First-principles data

At the PET-OMat-S (machine-learned potential) level, D023 titanium trialuminide shows a V/N of 16 Å3/atom.

According to DFT (PBE), cubic CsPbBr3 (Pm-3m) has a V/N of 43 Å3/atom. In the lab, CsPbBr3 (Pm-3m) shows a volume of 40.45 Å³/atom (diffraction).

At the CHGNet 0.3.0 (machine-learned potential) level, cubic lead titanate (Pm-3m, #221) shows a V/N of 13 Å3/atom. Experiment gives PbTiO3 (P4mm) a volume of 12.68 Å³/atom (298 K, diffraction).

At the PET-OMAD-S (machine-learned potential) level, Zn5CdSe6 (P3m1, #156) shows a V/N of 23 Å3/atom.

According to PBE+D2, Se (Pm-3m) has a V/N of 22 Å3/atom. Measurements on Se (P21/c) find a volume of 29.81 Å³/atom (299 K, diffraction).

At the PBE+U level, Mo2Eu3O9 (R-3c, #167) shows a V/N of 14 Å3/atom.

At the DFT (PBE) level, Ta2CoAl (Pmmm) shows a V/N of 15 Å3/atom.

According to DFT (PBEsol), V2Ti2Si3Ge (Pmm2, #25) (ε_[001] = +3%, uniaxial) has a V/N of 14 Å3/atom.